Calculations on GaHf2B (R3m) with r2SCAN meta-GGA yield a theoretical density of 10.38 g/cc, a nearest-neighbor distance averaged over all atoms of 2.495 angstrom, an a-axis lattice constant of 3.375 angstrom, a c-axis lattice parameter of 21.28 angstrom and an average distance from B to its 6 nearest neighbors of 2.336 angstrom.
With r2SCAN meta-GGA, we obtain for Ir2TiHf (Pmmm) (3/3 superlattice) an average distance from Ti to its 12 nearest neighbors of 2.808 angstrom.
Calculations on GaAlTiCd (Pmmm) (1/1 superlattice) with DFT-LDA yield a density of electronic states g(E) within roughly 0.4 eV on either side of the Fermi level of 0.402 states/eV per atom, an isotropic shear modulus μ (Hill approximation) of 69.08 GPa, a modulus of elasticity (Hill average) of 172.7 GPa, a Poisson's ratio (Voigt–Reuss–Hill average) of 0.250, a polycrystalline longitudinal elastic wave velocity v_l of 5.562 km/s and a transverse elastic wave velocity in the polycrystal of 3.212 km/s.
With r2SCAN meta-GGA, we obtain for Bi2CoY (P4/nmm) (remark: doubtful: it includes the strain energy of another functional's geometry) a formation energy of -0.38 eV atom⁻¹.
Calculations on CuTlSe2 (I-42d) with HSEsol yield a calculated band gap of 0.00 eV.
Calculations on β-MnNi with DFT (PBEsol) yield a formation energy of 0.05 eV atom⁻¹.
With HSE06 hybrid DFT, we obtain for ZnMg3S2Te2 (Pmm2) a formation energy of -1.12 eV atom⁻¹.
With r2SCAN meta-GGA, we obtain for Cr3Co (Pm-3n) a theoretical density of 8.044 g/cc, a nearest-neighbor distance averaged over all atoms of 2.296 angstrom, an a-axis lattice constant of 4.460 angstrom and an average distance from Co to its 12 nearest neighbors of 2.493 angstrom.
With DFT (PBEsol), we obtain for Mo2Nb (P-3m1) a bulk modulus B of 248 GPa.
Calculations on GaInAg2O4 (P2/m) (1/1 superlattice) with mBEEF (remark: doubtful: it includes the strain energy of another functional's geometry) yield a formation energy of -1.31 eV atom⁻¹.
Calculations on CrMoAs4 (P-3m1) (2 + 2 superlattice) with MACE-MPA-0 (machine-learned potential) (remark: doubtful: it relaxed to a cell whose proportions differ from the given one's by over 8%) yield a formation energy of -0.08 eV atom⁻¹.
Calculations on germanium disulfide (GeS2) (I-42d) with r2SCAN meta-GGA yield a theoretical density of 3.140 g/cc, a nearest-neighbor distance averaged over all atoms of 2.227 angstrom, an a-axis lattice constant of 5.660 angstrom, a c-axis lattice parameter of 9.030 angstrom and an average distance from Ge to its 4 nearest neighbors of 2.227 angstrom. In the lab, it shows a = 5.48, c = 9.143 Å (diffraction). In the lab, GeS2 (orthorhombic, Fdd2) shows a density of 3.01 g/cm³.
Calculations on a sheet of Mn2SSe2 (two layers, turned 180°, Se over Se) with DFT-LDA yield a total magnetic moment per atom of 1.24 Bohr magnetons per atom.
Calculations on Ti4WRu3 (P4/mmm) with PET-MAD-S 1.6 (machine-learned potential) yield an isotropic shear modulus μ (Hill approximation) of 84.72 GPa, a modulus of elasticity (Hill average) of 217.8 GPa, a C11 of 332.5 GPa, a C12 of 96.98 GPa, a C13 of 78.06 GPa and a C33 of 352.7 GPa.
Calculations on AgAuIn4 (P-6m2) (1 + 1 superlattice) with r2SCAN meta-GGA yield a density of electronic states g(E) within roughly 0.4 eV on either side of the Fermi level of 0.340 states/eV per atom.
Calculations on CdMgTeSe (Cm) (2/2 superlattice) with DFT (PBEsol) yield an atomic volume of 24.0 Å3/atom.